DFT results

PBEsol run on TiAg3Zn12 (P4/mmm), neutral titanium-on-zinc antisite (TiZn) (site 5 of 5), simulation box of 32 atoms finished: electronic density of states near the Fermi level (within about 0.4 eV) = 0.398 states/eV per atom
HSE06 run on MgTi2Pd9 (P4/mmm), neutral palladium-on-magnesium antisite (PdMg), simulation box of 48 atoms finished: electronic density of states near the Fermi level (within about 0.4 eV) = 0.396 states/eV per atom
PBEsol run on Nb3Pd2 (I4/mmm), neutral B interstitial, 25-atom cell finished: electronic density of states near the Fermi level (within about 0.4 eV) = 0.707 states/eV per atom
PBEsol run on BaSi2 (P6/mmm), Li substituting for Si, 1 in 24 finished: electronic density of states near the Fermi level (within about 0.4 eV) = 0.471 states/eV per atom
rMS-RPBEl run on SnGe2Si4 (P1) finished: electronic density of states near the Fermi level (within about 0.4 eV) = 0.095 states/eV per atom
r²SCAN+D3(BJ) run on Sc4Mo4B3C3 (P-1) finished: electronic density of states near the Fermi level (within about 0.4 eV) = 0.457 states/eV per atom
PBEsol run on LaMnNP (P4/nmm), barium-on-lanthanum substitution (BaLa), 1 out of 8 finished: electronic density of states near the Fermi level (within about 0.4 eV) = 0.425 states/eV per atom, spin polarisation in the vicinity of the Fermi level = -12.27 %, total magnetic moment per cell = 11.72 Bohr magnetons, maximum site-projected spin moment = 1.516 Bohr magnetons
MVS run on β-Ti3Au finished: electronic density of states near the Fermi level (within about 0.4 eV) = 1.016 states/eV per atom
HSE06 run on CaAgCu4 (F-43m) finished: electronic density of states near the Fermi level (within about 0.4 eV) = 0.323 states/eV per atom
r²SCAN+SOC run on Y5S6 (C2/m), neutral Y vacancy (site 3 of 3), 33-atom cell finished: electronic density of states near the Fermi level (within about 0.4 eV) = 0.292 states/eV per atom
r2SCAN run on La4Ti2Zn2BiAs3O4 (Fmm2) finished: electronic density of states near the Fermi level (within about 0.4 eV) = 0.494 states/eV per atom, mixing energy relative to La2TiZnAs2O2 and La2TiZnBi2O2 in the P-4m2 structure = 7.964 meV/atom
r2SCAN run on TiWCo8Al2 (P3m1), neutral cobalt-on-aluminum antisite (CoAl) (next to 3 Al, 12 Co and 1 Ti), simulation box of 36 atoms finished: electronic density of states near the Fermi level (within about 0.4 eV) = 0.953 states/eV per atom, spin polarisation in the vicinity of the Fermi level = -40.15 %, total magnetic moment per cell = 41.01 Bohr magnetons, maximum site-projected spin moment = 1.923 Bohr magnetons
r2SCAN run on Y2Pt3Pd3 (Pmmm) finished: electronic density of states near the Fermi level (within about 0.4 eV) = 0.619 states/eV per atom
r2SCAN run on FeAgCuO4 (C2/c) finished: electronic density of states near the Fermi level (within about 0.4 eV) = 0.272 states/eV per atom, spin polarisation in the vicinity of the Fermi level = -58.02 %, maximum site-projected spin moment = 2.298 Bohr magnetons
HSE06 run on BaPdAg (P-6m2), platinum-on-silver substitution (PtAg), 1 out of 12 finished: electronic density of states near the Fermi level (within about 0.4 eV) = 0.283 states/eV per atom
r²SCAN+SOC run on Y7TaIr6Au2 (I4mm), small pair separation finished: electronic density of states near the Fermi level (within about 0.4 eV) = 0.541 states/eV per atom
PBEsol run on LaYAuZn (F-43m), silver-on-gold substitution (AgAu), 1 out of 8 finished: electronic density of states near the Fermi level (within about 0.4 eV) = 0.956 states/eV per atom
PBEsol run on W2B (I4/mcm), lead-on-tungsten substitution (PbW), 25% Pb doping finished: electronic density of states near the Fermi level (within about 0.4 eV) = 0.466 states/eV per atom
PBEsol run on Ta4NiAl (P4/mcc) finished: electronic density of states near the Fermi level (within about 0.4 eV) = 0.760 states/eV per atom
PBEsol run on Pd2Cu3 (C2/m), Au substituting for Pd, 1 in 12 finished: electronic density of states near the Fermi level (within about 0.4 eV) = 0.417 states/eV per atom
r2SCAN run on Ir3Co (Pmmm), neutral iridium vacancy defect (VIr) (next to 4 Co and 8 Ir), simulation box of 32 atoms finished: electronic density of states near the Fermi level (within about 0.4 eV) = 1.016 states/eV per atom, spin polarisation in the vicinity of the Fermi level = -11.72 %, total magnetic moment per cell = 16.28 Bohr magnetons, maximum site-projected spin moment = 2.006 Bohr magnetons
BLYP run on SrAg4Ge2 (P2/m), neutral germanium vacancy defect (VGe), simulation box of 28 atoms finished: electronic density of states near the Fermi level (within about 0.4 eV) = 0.349 states/eV per atom
r2SCAN run on InBi (P4/nmm) (remark: doubtful: it relaxed to a cell whose proportions differ from the given one's by over 8%) finished: electronic density of states near the Fermi level (within about 0.4 eV) = 0.295 states/eV per atom
PBEsol run on ZnV2O4 (I4_1/amd) finished: electronic density of states near the Fermi level (within about 0.4 eV) = 0.614 states/eV per atom, maximum site-projected spin moment = 1.342 Bohr magnetons [experimental value: ordered moment 0.65 μB (for V, 1.8 K, neutron powder diffraction)]